Within HSE, LiAgAsCl6 (C2) (remark: doubtful: the average over energy may be far from the value at the Fermi level itself, and can even change the other way) is found to have a density of states N(E) averaged over approximately E$_F$ ± 0.2 eV of 0.361 states/eV per atom. Within SCAN, TaSi$_2$C$_3$ (I-4m2, no. 119) is found to have a density of states N(E) averaged over approximately E$_F$ ± 0.2 eV of 0.362 states/eV per atom. Within optB88-vdW, the Ru-Zn-Ga-Al compound RuZnGaAl (F-43m, no. 216) is found to have a density of states N(E) averaged over approximately E$_F$ ± 0.2 eV of 0.630 states/eV per atom and an average electron speed at the Fermi level of 4.797 10⁵ m/s. Within HSE, the Ba-Cu-Zn compound Ba$_2$CuZn (R3m, no. 160) (P = 1.5 GPa) is found to have a density of states N(E) averaged over approximately E$_F$ ± 0.2 eV of 0.750 states/eV per atom and an average electron speed at the Fermi level of 4.291 10⁵ m/s. the vanadium molybdenum boride VMo$_2$B$_2$ (P4/mbm, no. 127) was studied in HSE, where its density of states N(E) averaged over approximately E$_F$ ± 0.2 eV equals 0.331 states/eV per atom. the Au-Pd compound Au$_4$Pd$_3$ (I4/mmm, no. 139) (in the unit cell of Au$_4$Cu$_3$) was studied in r²SCAN, where its density of states N(E) averaged over approximately E$_F$ ± 0.2 eV equals 0.576 states/eV per atom. Within HSE, the Pd-Cu-Al compound PdCuAl$_2$ (P4/mmm, no. 123) is found to have a density of states N(E) averaged over approximately E$_F$ ± 0.2 eV of 0.167 states/eV per atom and an average electron speed at the Fermi level of 13.14 10⁵ m/s. the strontium silver silicide Sr$_2$AgSi (Amm2, no. 38) was studied in PBEsol+SOC, where its density of states N(E) averaged over approximately E$_F$ ± 0.2 eV equals 0.611 states/eV per atom and its average electron speed at the Fermi level equals 3.301 10⁵ m/s. Within r²SCAN, the hafnium tantalum nitride HfTa$_2$N (P4/nmm, no. 129) (P = 6 GPa) is found to have a density of states N(E) averaged over approximately E$_F$ ± 0.2 eV of 0.610 states/eV per atom. Zr6CuSn (Pm-3) was studied in r2SCAN+D3(BJ)+SOC, where its density of states N(E) averaged over approximately E$_F$ ± 0.2 eV equals 0.579 states/eV per atom. Within WC, the niobium rhodium silicide Nb$_2$RhSi$_2$ (P4/mbm, no. 127) is found to have a density of states N(E) averaged over approximately E$_F$ ± 0.2 eV of 0.642 states/eV per atom. Within r2SCAN+rVV10, Sn2VS3Se3 (P3m1) (at 1 GPa) is found to have a density of states N(E) averaged over approximately E$_F$ ± 0.2 eV of 0.254 states/eV per atom, a spin polarization near E$_F$ of 75.28 % and a max. atomic spin moment m$_s$ of 1.424 μB. Within HSE, Ta$_2$Nb$_2$CN (P3m1, no. 156) is found to have a density of states N(E) averaged over approximately E$_F$ ± 0.2 eV of 0.314 states/eV per atom. Ba2SrSc (P4mm) was studied in LDA, where its density of states N(E) averaged over approximately E$_F$ ± 0.2 eV equals 1.379 states/eV per atom and its average electron speed at the Fermi level equals 2.159 10⁵ m/s. the Zr-Ru-Ni-Zn compound ZrRuNiZn (Pmmm, no. 47) was studied in HISS, where its density of states N(E) averaged over approximately E$_F$ ± 0.2 eV equals 0.190 states/eV per atom and its average electron speed at the Fermi level equals 5.312 10⁵ m/s. Within AM05, ZrAuZn4 (P6/mmm) is found to have a density of states N(E) averaged over approximately E$_F$ ± 0.2 eV of 0.387 states/eV per atom. Within HSEsol+SOC, the La-Ta-Nb-Au compound La$_2$TaNb$_3$Au$_4$ (C222, no. 21) (in the unit cell of La$_2$TaNb$_3$Ir$_4$) is found to have a density of states N(E) averaged over approximately E$_F$ ± 0.2 eV of 1.016 states/eV per atom. Within revTPSS, the Ti-Pd-Ir-Au compound TiPdIrAu (I-4m2, no. 119) (in the unit cell of TiPdNiAu) is found to have a density of states N(E) averaged over approximately E$_F$ ± 0.2 eV of 0.485 states/eV per atom and an average electron speed at the Fermi level of 4.410 10⁵ m/s. Within GGA-PBEsol, La$_2$PdZnAs$_2$O$_2$ (P-4m2, no. 115) (ε = +1.6% along [100], all other strain components zero) is found to have a density of states N(E) averaged over approximately E$_F$ ± 0.2 eV of 0.446 states/eV per atom, an energy relative to the unstrained structure of 2.138 meV atom⁻¹ and a uniaxial tensile stress (negative in compression) of 2.415 GPa. the Ta-Mo compound TaMo (C2/m, no. 12) was studied in HSE, where its density of states N(E) averaged over approximately E$_F$ ± 0.2 eV equals 0.566 states/eV per atom. the Mg-Ti-Sn compound MgTi$_2$Sn (P4/mmm, no. 123) was studied in HSE12s, where its density of states N(E) averaged over approximately E$_F$ ± 0.2 eV equals 0.605 states/eV per atom and its average electron speed at the Fermi level equals 4.274 10⁵ m/s. Within GGA-PBEsol, the Sc-Pd-Ag compound ScPdAg (I4mm, no. 107) (in the unit cell of ScAuAg) is found to have a density of states N(E) averaged over approximately E$_F$ ± 0.2 eV of 0.608 states/eV per atom, an average electron speed at the Fermi level of 4.220 10⁵ m/s, a direction-averaged ω$_p$ of 4.437 eV, an in-plane Drude plasma frequency of 4.360 eV, a free-carrier plasma energy in the c direction of 4.586 eV and a (ρλ)_avg over directions of 12.45 10⁻¹⁶ Ω m². the Ca-La-Ir compound CaLaIr (P3m1, no. 156) (in the unit cell of SrLaIr) was studied in LDA+SOC, where its density of states N(E) averaged over approximately E$_F$ ± 0.2 eV equals 0.550 states/eV per atom and its average electron speed at the Fermi level equals 3.107 10⁵ m/s. Within HSE, the Ir-Cu-Ni compound Ir$_2$Cu$_2$Ni (R-3m, no. 166) is found to have a density of states N(E) averaged over approximately E$_F$ ± 0.2 eV of 0.455 states/eV per atom, a spin polarization near E$_F$ of 1.47 % and a max. atomic spin moment m$_s$ of 1.149 μB. Within rev-vdW-DF2, the lanthanum thallium carbide La$_3$TlC (Pm-3m, no. 221) is found to have a density of states N(E) averaged over approximately E$_F$ ± 0.2 eV of 0.658 states/eV per atom. the indium aluminum telluride InAlTe$_2$ (R-3m, no. 166) was studied in r²SCAN, where its density of states N(E) averaged over approximately E$_F$ ± 0.2 eV equals 0.168 states/eV per atom, its average electron speed at the Fermi level equals 7.180 10⁵ m/s, its direction-averaged ω$_p$ equals 2.864 eV, its in-plane Drude plasma frequency equals 2.629 eV, its free-carrier plasma energy in the c direction equals 3.283 eV and its (ρλ)_avg over directions equals 48.68 10⁻¹⁶ Ω m². Within MS-B86bl, Zr$_4$P$_2$Se$_3$S (Pm, no. 6) (remark: doubtful) is found to have a density of states N(E) averaged over approximately E$_F$ ± 0.2 eV of 0.342 states/eV per atom. Within MGGAC, Ir (-0.75% strain applied along the [111] axis) is found to have a density of states N(E) averaged over approximately E$_F$ ± 0.2 eV of 0.887 states/eV per atom, an average electron speed at the Fermi level of 8.005 10⁵ m/s, a direction-averaged ω$_p$ of 10.61 eV, an in-plane Drude plasma frequency of 10.60 eV, a free-carrier plasma energy in the c direction of 10.63 eV and a (ρλ)_avg over directions of 3.801 10⁻¹⁶ Ω m². Experimentally, Ir (Fm-3m) has a product of resistivity and mean free path of 3.8 10⁻¹⁶ Ω m² (film, 295 K, by Fuchs' model, Fuchs-Sondheimer fit of resistivity against thickness). Within LDA, the strontium chromium carbide SrCr$_2$C$_2$ (I4/mmm, no. 139) (biaxial ε$_∥$ = +1%, (001) plane) is found to have a density of states N(E) averaged over approximately E$_F$ ± 0.2 eV of 0.866 states/eV per atom, a max. atomic spin moment m$_s$ of 0.000 μB, an energy relative to the unstrained structure of 2.053 meV atom⁻¹ and an average in-plane normal stress (+ tensile, − compressive) of 2.860 GPa. Within rev-vdW-DF2, the Ta-W compound Ta$_5$W (P-3m1, no. 164) (P = 4 GPa) is found to have a density of states N(E) averaged over approximately E$_F$ ± 0.2 eV of 1.121 states/eV per atom. Within MN15-L, the Fe-Au-Ni compound FeAuNi (I4mm, no. 107) is found to have a density of states N(E) averaged over approximately E$_F$ ± 0.2 eV of 0.787 states/eV per atom, an average electron speed at the Fermi level of 3.574 10⁵ m/s, a spin polarization near E$_F$ of -67.63 % and a max. atomic spin moment m$_s$ of 3.241 μB. SrAg2P (I-4m2) was studied in HSE, where its density of states N(E) averaged over approximately E$_F$ ± 0.2 eV equals 0.483 states/eV per atom and its average electron speed at the Fermi level equals 4.109 10⁵ m/s.